Calculated properties

According to BLYP, RhAl<sub>5</sub> (R-3c) has a theoretical band gap of 0.00 eV.
At the LDA level, a two-dimensional structure of ZrTiP2Cl2 (+1% biaxial strain in its plane) shows a theoretical band gap of 0.00 eV.
According to HSE, Ba<sub>2</sub>BiTaO<sub>6</sub> (Pmm2) has a theoretical band gap of 2.77 eV. Measurements on Ba2BiTaO6 (R-3) find a band gap of 3.2 eV (film, 40 nm, optical absorption).
At the r²SCAN level, SiC4 (R3m) (+1% biaxial strain in the (0001) plane) shows a theoretical band gap of 1.23 eV.
According to HSE, wurtzite GaN (P63mc) has a theoretical band gap of 2.76 eV. In experiments on it, the band gap is 3.51 eV (wurtzite, 2 K).
According to GGA-PBEsol, a sheet of CdCl2 (+2% biaxial strain in its plane) has a theoretical band gap of 3.94 eV.
According to WC, ordered Sc<sub>0.25</sub>Al<sub>0.75</sub>N (P3m1) (pressurized to 16 GPa) has a theoretical band gap of 2.98 eV.
According to HSE03, a two-dimensional crystal of ordered W<sub>0.5</sub>Mo<sub>0.5</sub>Se<sub>2</sub> (in-plane ε<sub>xx</sub> = ε<sub>yy</sub> = +2%) has a theoretical band gap of 1.59 eV.